First-principles data

KNaGa2Te4 (space group I422) (+2% uniaxial strain along [110], other dimensions held) was studied in PBEsol, where its computed E_gap equals 0.36 eV.
La5Si5I3 (space group C2/m) (-2% biaxial strain in the (001) plane) was studied in PBEsol, where its computed E_gap equals 0.00 eV.
ZrSiO4 (space group P-4m2) was studied in LAK, where its computed E_gap equals 2.99 eV. As measured, ZrSiO4 (body-centred tetragonal, I41/amd) has a band gap of 6.5 eV (approximate).
Within PBE, Ni3Al (space group P-6m2) is found to have a computed E_gap of 0.00 eV. Measurements on Ni3Al (Cu3Au type, Pm-3m) find a band gap of 0 eV (a metal, no gap).
Within HSE06, NaLiV2O4 (space group P-3m1) (in the NaLiNb2O4 lattice) is found to have a computed E_gap of 0.67 eV.
Within HSE03, Mg2CdZnO4 (space group R3m) is found to have a computed E_gap of 2.69 eV.
Within HSE06, ordered In0.5Ga0.5S (space group P-3m1) is found to have a computed E_gap of 1.93 eV.
Ag2AuSn (space group P3m1) (in the Ag2CuSn lattice) was studied in PBEsol, where its computed E_gap equals 0.00 eV.
ZnSnAs2 (space group P-4m2) was studied in WC, where its computed E_gap equals 0.00 eV. As measured, ZnSnAs2 (sphalerite) has a band gap of 0.7 eV (298 K, high-temperature form, approximate).
Within PBE0+D3(BJ), Nb2O5 (space group I4/mmm) is found to have a computed E_gap of 3.10 eV. Measurements on Nb2O5 (phase not stated) find a band gap of 3.4 eV (approximate).
LaYAl2O6 (space group P4/mmm) was studied in r2SCAN, where its computed E_gap equals 3.64 eV.
Within HSE06@PBE, ordered RuGe0.5Si0.5 (space group P21) ((001) plane strained biaxially by +1%) (remark: doubtful: the step to a band edge, which was taken from another method's bands, may not hold here) is found to have a computed E_gap of 0.24 eV. Measurements on unstrained RuGe0.5Si0.5 (alloy, P213) find a band gap of 0.2 eV (electrical transport).